{"compound": "rhombohedral CdInAlO4", "space_group": "#160", "method": "DFT (PBEsol)", "unit-cell parameter a [Å]": 3.313, "unit-cell parameter c [Å]": 26.96, "theoretical density [g/cm3]": 6.185, "mean NN distance [Å]": 1.995, "minimum interatomic distance [Å]": 1.845}
{"compound": "trigonal ordered In0.25Ga0.75S", "space_group": "#156", "system": "neutral vacancy on the gallium sublattice (V_Ga) (site 2 of 3), 32-atom host supercell", "method": "DFT (LDA)", "remark": "doubtful: the moment doesn't fit the electron count, so bands are partly filled on this k-mesh", "total spin moment ms of the cell [μ_B]": 0.768, "maximum local spin moment [μ_B]": 0.111}
{"compound": "Ga3Al2P5", "space_group": "Cm", "system": "(010) surface, 7.7 Å film", "method": "PBE+D4", "valence band maximum below the vacuum level [eV]": 5.52}
{"compound": "tetragonal diplatinum silicide", "system": "gallium substitutional on silicon (Ga_Si), 1 out of 8", "method": "DFT (PBEsol)", "substitution energy E_sub [eV]": 0.72}
{"compound": "(10-10)-oriented rhombohedral MnCu surface", "space_group": "#166", "system": "4.9 Å thick layer", "method": "DFT (PBEsol)", "remark": "doubtful", "mean NN distance [Å]": 2.332, "slab thickness between the outermost nuclei [Å]": 4.186, "minimum interatomic distance [Å]": 2.224}
{"compound": "(100)-oriented orthorhombic YMn2GeC surface", "space_group": "#63", "system": "7.4 Å thick layer", "method": "DFT (r2SCAN)", "density of states within about 0.2 eV of the Fermi energy [states/eV per atom]": 0.495, "spin polarisation near the Fermi level [%]": -4.50, "maximum local spin moment [μ_B]": 2.499}
{"compound": "orthorhombic MnFePtNi9", "space_group": "#38", "method": "SevenNet-0 (machine-learned potential)", "vt (polycrystal) [km/s]": 2.407, "Debye temperature from elastic constants [K]": 358.4}
{"compound": "C54-titanium disilicide", "method": "DFT (PBEsol)", "E_f [eV/atom]": -0.67, "measured": "formation enthalpy = -170.9 kJ/mol, or -0.5904 eV/atom (powder, high-temperature calorimetry)"}
{"compound": "rhombohedral NaLiTaNbO6", "space_group": "#146", "system": "neutral vacancy on the lithium sublattice (V_Li), 40-atom host supercell", "method": "DFT (PBE)", "total spin moment ms of the cell [μ_B]": 1, "maximum local spin moment [μ_B]": 0.097}
{"compound": "orthorhombic K2TaNbO6", "space_group": "#44", "method": "PET-MAD-S 1.6 (machine-learned potential)", "maximum phonon frequency at Γ (simulation cell) [1/cm]": 867.0, "mixing energy relative to KNbO3 and KTaO3 in the Amm2 structure [meV atom⁻¹]": 3.359}
{"compound": "(010)-oriented orthorhombic TaTiO4 surface", "space_group": "#65", "system": "13.6 Å thick layer", "method": "DFT (LDA)", "density of states within about 0.2 eV of the Fermi energy [states/eV per atom]": 0.520, "spin polarisation near the Fermi level [%]": 38.94, "maximum local spin moment [μ_B]": 0.486}
{"compound": "(101)-oriented CuAl2-type chromium diantimonide surface", "system": "4.3 Å thick layer", "method": "DFT (PBE)", "maximum local spin moment [μ_B]": 3.715}
{"compound": "Ni2In3", "space_group": "P-3m1", "system": "(10-10) surface, 7.5 Å film", "method": "DFT (PBEsol)", "density of states within about 0.2 eV of the Fermi energy [states/eV per atom]": 0.495}
{"compound": "(001)-oriented MnP-type nickel germanide surface", "system": "11.5 Å thick layer", "method": "DFT (r2SCAN)", "surface energy σ [J/m^2]": 1.59}
{"compound": "tetragonal ordered AgBr0.5Cl0.5", "space_group": "#123", "method": "DFT (PBEsol)", "volume per atom [Å3/atom]": 21.7}
{"compound": "(010)-oriented orthorhombic ordered Ta0.5Nb0.5Sb surface", "space_group": "#44", "system": "7.4 Å thick layer", "method": "DFT (PBEsol)", "surface energy σ [J/m^2]": 1.90}